First-principles data

crystal  symmetry  case  method  calculated lowest direct band-gap energy E_dir [eV]  observed
1T-platinum disulphide  P-3m1  -2.4% biaxial strain in the (0001) plane  rev-vdW-DF2  0.790  -
tetragonal ScNbO4 (scandium orthoniobate)  P-4m2  at 20 GPa  GW (G0W0@PBE)  3.434  ScNbO4 (P2/c): optical gap = 4.8 eV (from a fit with excitons, not a Tauc plot, at room temperature, by diffuse reflectance, on a powder)
ZnHgSSe  P3m1  at 1.5 GPa  r2SCAN  0.696  -
Li4SrSe2I2  P4/mmm  -  PBE0@PBE  3.864  -
trigonal Mg2SiO4 (dimagnesium silicate)  P-3m1  -  PBE+U  4.760  Mg2SiO4 (forsterite, Pnma): band gap = 8.8 eV
Mg2OsH6  Fm-3m  +1.5% biaxial strain in the (111) plane  PBE  3.331  -
tetragonal HfO2 (hafnium dioxide)  P4_2/nmc  -  HSE03  6.118  HfO2 (monoclinic, P21/c): smallest direct gap = 5.61 eV (powder, 300 K, diffuse reflectance)
rhombohedral ordered In0.5Ga0.5S  R3m  on the lattice of InGaSe2  HSE06@PBE  1.034  -
trigonal ordered W0.5Mo0.5SeTe  P3m1  -2.4% uniaxial strain along [1-100]  optB88-vdW  1.089  -
GeYSbSe4  -  sheet  HSE06@PBE  1.835  -
alpha-HFeO2  -  +3% biaxial strain in the (010) plane, other dimensions held  PBEsol+U  1.920  -
cubic SrTiO3  Pm-3m  -1% uniaxial strain along [001]  GW (G0W0@LDA)  3.755  unstrained SrTiO3 (perovskite, Pm-3m): smallest direct gap = 3.75 eV (ellipsometry)